compound & symmetry & functional & remark & result & observed \\
\hline
NbWO5 & C2/c & r²SCAN+U & - & computed smallest direct band-gap energy Eg,dir 1.32 eV & - \\
BiSbS3 & Pnma & r²SCAN+rVV10 & - & computed smallest direct band-gap energy Eg,dir 1.47 eV & - \\
Na2Ti3O7 & P21/m & DFT-HSE06 & - & computed smallest direct band-gap energy Eg,dir 4.88 eV; volumetric mass density 3.47 g/cm³ & optical gap = 3.7 eV (pristine, undoped, UV-vis diffuse reflectance), density = 3.507 g/cm³ \\
ordered CuAlTe0.5S1.5 & C2 & DFT-HSE06 & - & computed smallest direct band-gap energy Eg,dir 2.38 eV & - \\
Li2ThTe3 & C2/m & DFT-HSE06 & - & computed smallest direct band-gap energy Eg,dir 1.85 eV; computed Eg^SOC 1.68 eV & - \\
Gd11Al20SbO48 & F222 & DFT-HSE06 & - & computed smallest direct band-gap energy Eg,dir 4.55 eV; computed Eg^SOC 4.45 eV & - \\
Sr2TaN3 & C2/c & DFT-HSE06 & - & computed smallest direct band-gap energy Eg,dir 3.55 eV; computed Eg^SOC 3.50 eV & - \\
Bi4Se5S & C2/m & DFT-HSE06 & - & computed smallest direct band-gap energy Eg,dir 0.76 eV & - \\
ordered Cd0.25Zn0.75Se & P-43m & DFT-HSE06 & - & computed smallest direct band-gap energy Eg,dir 2.05 eV; computed Eg^SOC 1.91 eV; volumetric mass density 5.29 g/cm³; energy above the lowest-energy combination of other phases 13 meV per atom & Cd0.25Zn0.75Se (alloy, F-43m): band gap = 2.46 eV (film, 15 K, photoluminescence) \\
Pr2Sn2O7 & Fd-3m & DFT-HSE06 & 4f levels left out & computed smallest direct band-gap energy Eg,dir 4.39 eV & - \\
Ag2CdGeTe4 & I-4 & DFT-HSE06 & - & computed smallest direct band-gap energy Eg,dir 0.79 eV & - \\
cubic Hf3N4 & - & DFT-HSE06 & - & computed smallest direct band-gap energy Eg,dir 1.95 eV & band gap = 1.8 eV (cubic (c-Hf3N4)) \\